DFT results

According to DFT (PBE), delta-molybdenum mononitride (P6₃mc) has a ΔH_f of -0.43 eV/atom. In experiments on MoN (phase not stated), the formation enthalpy is -0.369 eV/atom.
According to BLYP, NbO₆ScSr₂ (P4/mmm) (remark: doubtful: it includes the strain energy of another functional's geometry) has a ΔH_f of -3.19 eV/atom.
According to DFT (PBE), NiPt₂V (P2₁/m) has a ΔH_f of -0.39 eV/atom.
At the DFT (PBEsol) level, Co₄TiW (F4̄3m) shows a ΔH_f of -0.16 eV/atom.
According to rev-vdW-DF2, Pb₇S₂Se₆Sn (Pm) has a ΔH_f of -0.57 eV/atom.
At the DFT (PBEsol) level, AlNbO₆Pb₂ (P4/mmm) (remark: doubtful: it includes the strain energy of another functional's geometry) shows a ΔH_f of -2.19 eV/atom.
According to DFT (PBE), B₂C₆Cu₃V₇ (P6/mmm) has a ΔH_f of 0.12 eV/atom.
According to PET-OMat-S (machine-learned potential), BeHgS₂ (P3m1) has a ΔH_f of -0.44 eV/atom.
At the DFT (PBE) level, CNa₆Te (P6̄m2) (remark: doubtful: it includes the strain energy of another functional's geometry) shows a ΔH_f of 0.18 eV/atom.
According to SevenNet-0 (machine-learned potential), CdTiO2S (P4/mmm) has a ΔH_f of -1.72 eV/atom.
According to r2SCAN meta-GGA, beta-silicon nitride (remark: doubtful: it includes the strain energy of another functional's geometry) has a ΔH_f of -1.32 eV/atom. As measured, it has a formation enthalpy of -828 kJ/mol, or -1.226 eV/atom (powder, 298.15 K, fluorine combustion calorimetry).
According to LAK, CGeOSn (P3m1) (remark: doubtful: it includes the strain energy of another functional's geometry) has a ΔH_f of -0.08 eV/atom.
According to DFT (PBEsol), AlAs₃Ga₃P (Amm2) has a ΔH_f of -0.35 eV/atom.
At the DFT (PBE) level, GaO₆ScZn₃ (R3m) shows a ΔH_f of -1.90 eV/atom.
At the DFT (PBEsol) level, GaLa₂O₆Ti (P4/mmm) shows a ΔH_f of -3.02 eV/atom.
According to PET-OMAD-S (machine-learned potential), AlInP₂ (R3̄m) has a ΔH_f of -0.18 eV/atom.
At the DFT (PBE) level, AlAsGaSb (Pmm2) shows a ΔH_f of -0.27 eV/atom.
According to DFT-LDA, zirconium germanate (ZrGeO₄) (Pmmn) has a ΔH_f of -2.73 eV/atom.
According to DFT (PBEsol), N₆Sc₅Y (P2/m) has a ΔH_f of -2.03 eV/atom.
At the LAK level, HfN₂Nb₂W (P4mm) (remark: doubtful: it includes the strain energy of another functional's geometry) shows a ΔH_f of -0.58 eV/atom.
According to r2SCAN meta-GGA, a two-dimensional crystal of MoS₄W (remark: doubtful: it includes the strain energy of another functional's geometry) has a ΔH_f of -0.78 eV/atom.
According to DFT (PBEsol), Co₃Cu₂Ru (Pmmm) has a ΔH_f of 0.23 eV/atom.
According to DFT-LDA, Ga6TeSe2S3 (Cm) (remark: doubtful: it includes the strain energy of another functional's geometry) has a ΔH_f of -0.62 eV/atom.
At the DFT-LDA level, tantalum carbide (TaC) (P6₃/mmc) shows a ΔH_f of -0.44 eV/atom. In the lab, TaC (Fm-3m) shows a formation enthalpy of -34.3 kcal/mol, or -0.744 eV/atom (298 K).